- Tl2HSBr (P21/m), +1% [100] uniaxial strain: PBEsol lowest optical-branch frequency at the BZ center (negative for an imaginary mode) 25.88 cm-1, ⟨ε_∞⟩ 7.113, directionally averaged long-wavelength refractive index 2.667
- α-plumbous oxide (P4/nmm): rVV10 atomic volume 20.8 Å3/atom; vs measured: volume = 19.88 Å³/atom (300 K, diffraction)
- BeCd2S2Se (Imm2): PET-MAD-S 1.6 (machine-learned potential) formation enthalpy -0.84 eV per atom
- ordered Na0.25Li0.75Cl0.75Br0.25 (Pm-3m): BEEF-vdW bulk modulus B 29 GPa
- Cs2MoOBr5 (I4mm), on the lattice of Cs2MoOCl5: PBEsol magnetic moment per atom 0.11 Bohr magnetons per atom
- Sn6SiGe5 (Cm): GFN1-xTB (tight binding) aggregate compressional wave velocity V_P 4.269 km s⁻¹, transverse sound velocity v_t of the polycrystalline aggregate 2.100 km s⁻¹, Debye temperature from elastic constants 231.3 K
- Mn2FeIn (F-43m): r2SCAN (remark: not the ground state) volumetric mass density 7.408 g/cc, nearest-neighbor distance averaged over all atoms 2.733 Å, a 6.313 Å, ⟨d⟩ from the In site to its 8 NNs 2.733 Å
- β-moly disilicide (P6222): MACE-MPA-0 (machine-learned potential) atomic volume 13.5 Å3/atom; vs measured: MoSi2 (I4/mmm): volume = 13.42 Å³/atom (diffraction)
- IrCo2GeSi2 (P4mm): r2SCAN (remark: without LO-TO splitting) highest optical phonon frequency at Γ 394 cm-1
- TlSiO3 (P-31m): r2SCAN+D3(BJ) calculated minimum direct energy gap 0.718 eV
- Mn6N (P-31m), biaxially strained by +1.6% in the (0001) plane: SevenNet-l3i5 (machine-learned potential) (remark: without LO-TO splitting) highest optical phonon frequency at Γ 727 cm-1
- TiAgZn2 (Fm-3m), in the unit cell of ZrAgZn2: r2SCAN nearest-neighbor distance averaged over all atoms 2.783 Å, ⟨d⟩ from the Ti site to its 8 NNs 2.783 Å
- HgHf2Ti (P4/mmm): r2SCAN lowest optical-branch frequency at the BZ center (negative for an imaginary mode) 73.01 cm-1
- NbWS2Te2 (P-6m2): HSE06 (remark: doubtful: it includes the strain energy of another functional's geometry) formation enthalpy -0.63 eV per atom
- AgAuCuZn (Pmmm), on the lattice of RhAuCuZn: PBEsol average DOS within approximately ±0.2 eV of the Fermi level 0.280 states/eV per atom, mean magnitude of the group velocity on the Fermi surface 9.836 10⁵ m/s, orientationally averaged unscreened plasma frequency 8.445 eV, direction-averaged ρλ 7.995 10⁻¹⁶ Ω m²
- SrPbMgO2ICl (Cm): PBEsol ε_s 12.2
- NaVI3 (P63/mmc): r2SCAN (remark: not the ground state; without LO-TO splitting) highest optical phonon frequency at Γ 232 cm-1
- Ga4SnSb2Te (I-42m), 8 GPa: PET-OMat-S (machine-learned potential) (remark: without LO-TO splitting) highest optical phonon frequency at Γ 264 cm-1
- Cu2In3 (P-3m1): r2SCAN (remark: without LO-TO splitting) highest optical phonon frequency at Γ 168 cm-1
- ordered K0.5Na0.5LiSe (P4mm): LDA onset energy of strong light absorption (abs. coeff. 10/μm) 3.177 eV, optical reflectance for 589 nm light 18.75 %, refractive index n (λ = 589 nm) 2.525, extinction coefficient at 589 nm 0.067, refractive index n (λ = 193 nm) 1.755, extinction coefficient at 193 nm 2.009
- Ca2AuCu (P4/mmm): optPBE-vdW average DOS within approximately ±0.2 eV of the Fermi level 0.729 states/eV per atom, mean magnitude of the group velocity on the Fermi surface 5.899 10⁵ m/s
- Pd8Al (I4/mmm): PET-MAD-S 1.6 (machine-learned potential) G_Hill 43.85 GPa, Hill-averaged Young's modulus 121.2 GPa, C11 253.4 GPa, C12 104.2 GPa, C13 155.8 GPa, C33 200.3 GPa
- AgBiSF2 (Cmcm): HSE06 atomic volume 20.3 Å3/atom
- ordered Ga0.25Al0.75As0.75P0.25 (Pmm2): r2SCAN atomic volume 22.2 Å3/atom